Simulation summary

crystal	symmetry	case	functional	V/N [Å³/atom]	observed
monoclinic UZn2P2O10	C2/m, #12	-	DFT-r2SCAN	12.8	-
monoclinic SiGe5O12	Cm, #8	under an applied pressure of 6 GPa	DFT-PBEsol	12.6	-
monoclinic ordered Al0.5Ga0.5NbO4	Cm, #8	under uniaxial strain of +0.5% in the [001] direction	DFT-PBEsol	12.1	-
rock-salt HgTe	Fm-3m	at 2 GPa	MACE-MPA-0 (machine-learned potential)	28.3	HgTe (F-43m) at ambient pressure: volume 34.01 Å³/atom (diffraction)
hexagonal U-Sn compound USn	P63/mmc, #194	-	MACE-MPA-0 (machine-learned potential)	29.4	-
hexagonal Mg3Y3RhAgZn	P-6, #174	-	PET-MAD-S 1.6 (machine-learned potential)	22.5	-
trigonal Pt-Pd-Cu compound Pt3Pd2Cu	P-3m1, #164	under an applied pressure of 3 GPa	vdW-DF3-opt2	14.4	-
trigonal Ga2BAs2Sb	P3m1, #156	-	DFT-r2SCAN	21.4	-
gray arsenic	-	under uniaxial strain of -2% in the [1-100] direction	r²SCAN+D3(BJ)	21.6	unstrained As (R-3m): volume 21.53 Å³/atom (diffraction)
tetragonal Li5PS	P4/mmm, #123	-	MACE-MPA-0 (machine-learned potential)	14.4	-
orthorhombic molybdenum boride Mo3B4	Immm, #71	-	DFT-PBEsol	9.5	-
orthorhombic ordered W0.75Mo0.25O3	Pmm2, #25	biaxially strained by -0.5% in the (010) plane	DFT-r2SCAN	14.0	-
hexagonal Nb-Ni-Al compound Nb2NiAl3	P63/mmc, #194	biaxially strained by -2.4% in the (10-10) plane	DFT-PBEsol	14.1	-
tetragonal scandium titanium bismuth antimonide Sc2Ti2BiSb	I4mm, #107	-	SevenNet-0 (machine-learned potential)	21.9	-
monoclinic ordered Ga0.5Al0.5P0.5Sb0.5	P2/m, #10	-	DFT-r2SCAN	25.1	-
orthorhombic TlPbI2Br	Pmmm, #47	under an applied pressure of 2 GPa	DFT-r2SCAN	39.2	-